According to DFT-PBEsol, Hg5SeTe4 [Cm] (+0.5% biaxial strain in the (001) plane) has a lattice constant a of 15.19 Å, a cell length b of 4.589 Å, a cell length c of 11.14 Å, a density ρ of 7.885 g/cm³, a mean nearest-neighbour (NN) spacing of 2.761 Å and a smallest first-neighbour distance of mercury of 2.669 Å.

At the DFT-PBEsol level, ordered Mg0.5Cd0.5GeP2 [No. 82] (under biaxial strain of +2.4% in the (001) plane) shows a lattice constant a of 5.871 Å, a cell length c of 10.37 Å, a density ρ of 3.772 g/cm³, a mean nearest-neighbour (NN) spacing of 2.394 Å, a smallest first-neighbour distance of magnesium of 2.550 Å and a longest Mg bond length in the first coordination shell of 2.550 Å.

According to DFT-r2SCAN, PbCdSSe [No. 123] has a lattice constant a of 4.172 Å, a cell length c of 5.755 Å, a density ρ of 7.137 g/cm³ and a mean nearest-neighbour (NN) spacing of 2.878 Å.

At the PBE+U level, Mg6MnNiO8 [P4/mmm] shows a lattice constant a of 4.282 Å and a cell length c of 8.561 Å.

According to PBE+U, TmGdFe8B2 [P6/mmm] has a lattice constant a of 5.053 Å and a cell length c of 7.041 Å.

At the DFT-PBEsol level, GaBP2 [No. 156] shows a lattice constant a of 3.489 Å, a cell length c of 11.82 Å, a density ρ of 3.799 g/cm³ and a mean nearest-neighbour (NN) spacing of 2.095 Å.

In experiments on unstrained TiO2 (rutile, P42/mnm), a = 4.58, c = 2.95 Å and the density is 4.26 g/cm³ (white pigment). At the DFT-PBE level, rutile titanium(IV) oxide ([001] axis strained uniaxially by -1%) shows a lattice constant a of 4.663 Å, a cell length c of 2.938 Å, a density ρ of 4.153 g/cm³, a mean nearest-neighbour (NN) spacing of 1.953 Å, a smallest first-neighbour distance of titanium of 1.953 Å and a longest Ti bond length in the first coordination shell of 2.010 Å.

Measurements on unstrained TiMn2 (MgZn2 type (C14), P63/mmc) find a = 4.81, c = 7.88 Å. At the DFT-PBE level, TiMn2 Laves phase (under biaxial strain of +1.2% in the (0001) plane) shows a lattice constant a of 4.793 Å, a cell length c of 7.745 Å, a density ρ of 6.798 g/cm³, a mean nearest-neighbour (NN) spacing of 2.481 Å, a smallest first-neighbour distance of manganese of 2.315 Å and a longest Mn bond length in the first coordination shell of 2.479 Å.

In experiments on CsPbBr3 (orthorhombic, Pnma), the density is 4.87 g/cm³ (300 K). According to DFT (LDA), caesium lead bromide [No. 140] has a lattice constant a of 7.940 Å, a cell length c of 11.78 Å, a density ρ of 5.184 g/cm³, a mean nearest-neighbour (NN) spacing of 3.054 Å and a shortest Pb nearest-neighbor distance of 2.923 Å.

According to DFT-PBE, TaNb2VC2 [Cm] has a lattice constant a of 11.02 Å, a cell length b of 3.097 Å, a cell length c of 5.295 Å, a density ρ of 9.142 g/cm³, a mean nearest-neighbour (NN) spacing of 2.124 Å and a β angle of the conventional unit cell of 117.4 degrees.

According to DFT-PBEsol, Cd6S3SeTe2 [No. 156] has a lattice constant a of 4.305 Å, a cell length c of 21.18 Å, a density ρ of 5.395 g/cm³ and a mean nearest-neighbour (NN) spacing of 2.590 Å.

In experiments on In (distorted ccp, I4/mmm), the density is 7.31 g/cm³. According to DFT-PBE, indium metal [No. 166] has a lattice constant a of 3.553 Å, a cell length c of 7.628 Å, a density ρ of 6.858 g/cm³, a mean nearest-neighbour (NN) spacing of 3.267 Å and a shortest In nearest-neighbor distance of 3.267 Å.

In the lab, ScAlO3 (perovskite, Pnma) shows a density of 4.28 g/cm³. At the DFT-PBEsol level, scandium orthoaluminate [No. 8] shows a lattice constant a of 12.52 Å, a cell length b of 3.110 Å, a cell length c of 5.914 Å, a density ρ of 3.582 g/cm³, a mean nearest-neighbour (NN) spacing of 1.866 Å and a β angle of the conventional unit cell of 104.9 degrees.

At the DFT-PBEsol level, CrS2 [Fd-3m] shows a lattice constant a of 9.299 Å, a density ρ of 3.837 g/cm³, a mean nearest-neighbour (NN) spacing of 2.319 Å, a smallest first-neighbour distance of sulfur of 2.319 Å and a longest S bond length in the first coordination shell of 2.319 Å.

According to DFT-PBEsol, TiHfCN [No. 8] ([010] axis strained uniaxially by +0.75%) has a lattice constant a of 13.65 Å, a cell length b of 3.139 Å, a cell length c of 6.212 Å, a density ρ of 9.700 g/cm³, a mean nearest-neighbour (NN) spacing of 2.169 Å and a smallest first-neighbour distance of titanium of 2.120 Å.

When unstrained Ti3O (P312) is measured, a = 5.142, c = 14.308 Å (cell quoted from ICSD entry 36055). According to DFT-PBEsol, Ti3O [P312] (+1% biaxial strain in the (0001) plane) has a lattice constant a of 5.148 Å, a cell length c of 14.01 Å, a density ρ of 4.943 g/cm³, a mean nearest-neighbour (NN) spacing of 2.094 Å, a smallest first-neighbour distance of titanium of 2.093 Å and a longest Ti bond length in the first coordination shell of 2.099 Å.

According to DFT-PBEsol, Cs2RbInF6 [Fm-3m] has a lattice constant a of 9.435 Å, a density ρ of 4.588 g/cm³, a mean nearest-neighbour (NN) spacing of 2.391 Å, a smallest first-neighbour distance of rubidium of 2.634 Å and a longest Rb bond length in the first coordination shell of 2.634 Å.

According to PBE+U, GdMn4In4Al4 [No. 139] has a lattice constant a of 9.237 Å and a cell length c of 5.409 Å.

At the r2SCAN+rVV10 level, Ga3B3N5As [No. 156] (under biaxial strain of -0.75% in the (0001) plane) shows a lattice constant a of 2.786 Å, a cell length c of 17.69 Å, a density ρ of 5.398 g/cm³, a mean nearest-neighbour (NN) spacing of 1.717 Å, a smallest first-neighbour distance of nitrogen of 1.506 Å and a longest N bond length in the first coordination shell of 1.696 Å.

At the DFT (LDA) level, Cd4MnS5 [No. 160] (under biaxial strain of -3% in the (0001) plane) shows a lattice constant a of 3.917 Å, a cell length c of 50.70 Å, a density ρ of 4.918 g/cm³, a mean nearest-neighbour (NN) spacing of 2.427 Å, a smallest first-neighbour distance of sulfur of 2.312 Å and a longest S bond length in the first coordination shell of 2.482 Å.

According to DFT-PBE, Zr4C3N [No. 166] (under biaxial strain of -1.6% in the (10-10) plane) has a lattice constant a of 3.324 Å, a cell length c of 31.90 Å, a density ρ of 6.857 g/cm³, a mean nearest-neighbour (NN) spacing of 2.295 Å, a smallest first-neighbour distance of zirconium of 2.275 Å and a longest Zr bond length in the first coordination shell of 2.382 Å.

Experimentally, Ba2GeO4 (orthorhombic, Pnma) at ambient pressure has a density of 5.71 g/cm³. According to DFT-PBEsol, dibarium germanate [No. 62] (at 6 gigapascals) has a lattice constant a of 7.436 Å, a cell length b of 5.716 Å, a cell length c of 10.14 Å, a density ρ of 6.341 g/cm³, a mean nearest-neighbour (NN) spacing of 1.981 Å and a mean Ge-site bond distance (CN = 4) of 1.754 Å.

Measurements on BiFeO3 (R3c) find a = 5.575, c = 13.865 Å (polycrystal, 300 K, time-of-flight neutron diffraction) and a density of 8.37 g/cm³. According to DFT-PBE, rhombohedral bismuth iron oxide [No. 161] has a lattice constant a of 5.619 Å, a cell length c of 14.01 Å, a density ρ of 8.134 g/cm³ and a mean nearest-neighbour (NN) spacing of 2.026 Å.

At the PBE+U level, Eu3Pd6Ge2 [Im-3m] shows a lattice constant a of 9.719 Å.